DFT results

PET-OMat-S (machine-learned potential) gives tetragonal Ba2In7Sn [P-4m2, tetragonal] a volume of 31.6 Å³ per atom. MACE-MPA-0+D3(BJ) (machine-learned potential) predicts that SrLu2HfO6 [R-3] has a shear modulus (Hill average) of 64.37 GPa, a Young's modulus (Hill average) of 165.1 GPa, an elastic constant C11 of 247.8 GPa, an elastic constant C12 of 105.3 GPa, an elastic constant C13 of 62.09 GPa and an elastic constant C33 of 198.6 GPa. AM05 predicts that MgLa2CoAg [P4/mmm] has a formation energy of -0.01 eV per atom. DFT (PBEsol) gives hexagonal Sc3RhCu2Al3 [P-62m, hexagonal] a volume of 16.6 Å³ per atom. rMS-RPBEl gives trigonal Ni4Cu5Sn3 [P3m1, trigonal] a calculated band gap of 0.00 eV. HSE06 hybrid DFT gives tetragonal Pt2B [P4/mmm, tetragonal] a calculated band gap of 0.00 eV. r2SCAN+D3(BJ) gives CdI2-type SiS2 [P-3m1] an elastic constant C33 of 34.99 GPa, an elastic constant C44 of 10.21 GPa and a Poisson's ratio (Hill average) of 0.212. DFT-LDA gives orthorhombic TaTiCo10 [Pmmm, orthorhombic] a density of states within about 0.4 eV of the Fermi level of 1.217 states/eV per atom, a spin polarisation near the Fermi level of -31.88 % and a largest spin moment on one atom of 1.302 μB. DFT (PBEsol) predicts that hexagonal Nb3AlN2 [P63/mmc, hexagonal] (-1% (0001) biaxial strain) has a calculated band gap of 0.00 eV. PET-OMat-S (machine-learned potential) predicts that cubic Rb2MnFeC6N6 [Fm-3m, cubic] (under uniaxial strain of +0.5% in the [111] direction) has a volume of 15.6 Å³ per atom. r2SCAN meta-GGA gives SnPtS4 [Imma] (on the lattice of SnPtSe4) a mean electron effective mass of 0.55 electron masses. r2SCAN+D3(BJ) gives HfZr2S5Te [P1] (-1% biaxial strain in the (001) plane) a volume of 24.1 Å³ per atom. DFT (PBEsol) predicts that triclinic MnPd4Ag [P-1, triclinic] has a net magnetic moment of 0.00 μB per atom. DFT (PBEsol) gives tetragonal Mg3Hg2S3Te2 [I-4m2, tetragonal] a formation energy of -0.75 eV per atom. GW (G0W0 from PBEsol) gives tetragonal Li2TlNbO4 [I-42m, tetragonal] a calculated smallest direct gap of 4.553 eV. PET-OMAD-S (machine-learned potential) gives orthorhombic scandium sesquitelluride [Fddd, orthorhombic] (at a pressure of 1 GPa) a volume of 27.8 Å³ per atom. In the lab, Sc2Te3 (Fddd) at ambient pressure shows a volume of 29.41 Å³/atom (298 K, diffraction).